DFT results

At the PET-MAD-S 1.6+D3(BJ) (machine-learned potential) level, AgCuHgGeSe4 [I-4, No. 82] shows a Hill shear modulus of 15.86 GPa, a Young's modulus (Voigt–Reuss–Hill average) of 43.48 GPa, a c11 of 70.26 GPa, a c12 of 52.04 GPa, a c13 of 48.81 GPa and a c33 of 65.36 GPa.

According to HSEsol+SOC, Cs2AuCdI [P4/nmm, No. 129] (pressure: 8 GPa) has a calculated VBM–CBM gap of 0.00 eV.

At the TM level, AgAu4Sn [F-43m, No. 216] shows a ΔE_f of 0.04 eV/atom.

According to r2SCAN+D3(BJ), AgCu2GaS4 [I-42m, No. 121] (remark: doubtful: it includes the strain energy of another functional's geometry) has a ΔE_f of -0.46 eV/atom.

According to HSE06, Ti4CN3 [Pmmm] (remark: without LO-TO splitting) has a top zone-centre optical mode of 676 cm-1.

According to LDA, antiperovskite Mg3NAs [Pm-3m] has a calculated smallest valence-to-conduction band gap at the same k-point of 1.522 eV.

According to PBEsol, Cr3Si-type Nb3Rh ([110] axis strained uniaxially by -0.5%) (remark: without LO-TO splitting) has a top zone-centre optical mode of 281 cm-1.

According to PBEsol, ScNbO4 [I41/a] has a calculated smallest valence-to-conduction band gap at the same k-point of 3.601 eV. When ScNbO4 (monoclinic wolframite-type, P2/c) is measured, the band gap is 4.8 eV (powder, UV-vis diffuse reflectance).

At the vdW-DF3-opt1 level, LiAg2NbSe4 [P-42m, No. 111] shows a ΔE_f of -0.57 eV/atom.

According to r2SCAN+rVV10+SOC, Mg3CdPt4In4 [P-43m] has a ΔE_f of -0.57 eV/atom.

At the LDA level, Sr2PtP [Amm2, No. 38] shows a ΔE_f of -0.96 eV/atom.

According to HSE06, Ti2NiB2 [P4/mbm] has a near-Fermi-level density of states (DOS, window half-width ≈ 0.2 eV) of 0.345 states/eV per atom.

According to EV93, RbNaTe [P4/nmm, No. 129] (remark: doubtful) has a directionally averaged hole effective mass (harmonic mean) of 1.199 m₀.

According to r2SCAN, BaAgSnSb [Cmcm, No. 63] (using the BaCuSnSb cell parameters) has an average nearest-neighbor distance of 2.915 Å and an average of the 5 shortest interatomic distances from the Ag site of 2.750 Å.

According to HSE06, MgAg2SnS4 [I-42m, No. 121] (using the MgAg2SnSe4 cell parameters) has a calculated VBM–CBM gap of 1.50 eV.

At the r2SCAN level, BaGe2O3 [Imma] shows a directionally averaged hole effective mass (harmonic mean) of 0.505 m₀.